Simulation summary

[LDA] Pb₃ZnSnS₅ (I4mm): volume = 23.0 A^3/atom
[r2SCAN+rVV10] ThAu₂ (P6/mmm): volume = 22.3 A^3/atom; vs experimental value: volume = 22.06 Å³/atom (diffraction)
[PET-OMAD-S (machine-learned potential)] Mg₄NPCl₂ (I4̄m2): volume = 16.9 A^3/atom
[MACE-MPA-0 (machine-learned potential)] Na₃YBr₆ (Fm3̄m): volume = 36.1 A^3/atom
[PET-MAD-S 1.6 (machine-learned potential)] LiTaO₃ (R3̄c), under 16 GPa: volume = 9.7 A^3/atom; vs experimental value: LiTaO3 (R3c) at ambient pressure: volume = 10.56 Å³/atom (diffraction)
[GGA-PBE] LiScF₄ (R3̄m), under 7.5 GPa: volume = 10.4 A^3/atom
[rVV10] ZrMo₃Te₈ (Pm), uniaxially strained by +2.4% along [001]: volume = 27.6 A^3/atom
[SevenNet-l3i5 (machine-learned potential)] Ca₂RuNbO₆ (P4/mmm): volume = 12.8 A^3/atom
[GGA-PBE] NbMoN₂ (P6₃/mmc): volume = 10.4 A^3/atom
[r²SCAN] CuAu-ordered Ga2PAs (P-4m2): volume = 21.5 A^3/atom
[GGA-PBEsol] CdHfO₃ (R32): volume = 13.0 A^3/atom
[PET-OMAD-S (machine-learned potential)] Ni₂InSn (P4mm), under 4 GPa: volume = 15.5 A^3/atom
[EAM (force field)] Ag₃Cu₄Al₅ (Cmm2): volume = 15.8 A^3/atom
[GGA-PBEsol] ordered In₀.₂₅Ga₀.₆₂₅Al₀.₁₂₅N (Cm), +1.5% equibiaxial strain in (100): volume = 12.5 A^3/atom
[GGA-PBEsol] WTiO4 (Pnc2): volume = 10.7 A^3/atom
[r²SCAN] AuAg₂PdIn (R3m), -3.6% equibiaxial strain in (0001): volume = 17.3 A^3/atom